C18H5BO2NSClF10 in P-1 | G0W0 from r2SCAN | calculated excess of the least direct gap over the band gap by G0W0, before the exciton: 0.00 eV
tetragonal Ca$_{2}$ZnMn$_{3}$Sn$_{2}$O$_{12}$ in P4$_{2}$/n | r2SCAN+U | volume: 10.9 Å³ per atom
cubic GeV$_{4}$S$_{8}$ | a test of r2SCAN's magnetic order (no splitting calculated) (remark: not an altermagnet) | mean altermagnetic splitting in HSE06: 0.000 eV
orthorhombic YIrAl in Pnma | r2SCAN meta-GGA | volume: 19.1 Å³ per atom
proustite (silver thioarsenite) | HSE06 hybrid DFT | energy of formation: -0.18 eV per atom [experiment: formation enthalpy -111.3 kJ/mol (powder, 298 K, high-temperature reaction calorimetry)]
orthorhombic CoAlGe in Pnma | r2SCAN meta-GGA | density: 6.18 g/cm³ | energy above competing phases: 133 meV/atom | cohesive energy: 4.29 eV/atom | states at Fermi level: 0.52 per eV per atom
monoclinic SrIn$_{2}$I$_{8}$ in C2 | r2SCAN+rVV10 | volume: 44.7 Å³ per atom
CrTa2S6 in P-31m | r2SCAN meta-GGA | shear modulus: 56 GPa | Young's modulus: 136 GPa